Calculated properties

At the r2SCAN level, NiCo₂Ru (112̄0) in P6̄m2 (film 5.1 angstroms in thickness) shows a magnetic moment of 1.52 μB per atom.
According to r2SCAN, a (001) slab of MnSnAgTe₃ (film thickness ~9 Å, plane indexed on the ordered lattice, Se replacing the outermost Te atoms) has a magnetic moment of 0.67 μB per atom.
According to PBEsol, Zn₄Ag₃Co (1 1 0) in P4/mmm (film 4.0 angstroms in thickness) has a magnetic moment of 0.17 μB per atom.
According to HSE06, SmSeO₃Cl in Pnma has a magnetic moment of 0.83 μB per atom.
According to LAK, Co₄RuFeSc₂C₂ in I4/mmm has a magnetic moment of 0.63 μB per atom.
According to PBEsol, MnLa₂MgO₆ (112̄0) in R3̄ (film 5.5 angstroms in thickness) has a magnetic moment of 0.30 μB per atom.
According to r2SCAN, Zn₂Au₃Ti in P4/mmm has a magnetic moment of 0.17 μB per atom.
According to PBEsol, InZnEu in Imm2 has a magnetic moment of 2.33 μB per atom. As measured, InZnEu (alloy, Imma) has a saturation moment per atom of 2.333 μB (in a saturating field, 5 K, magnetisation).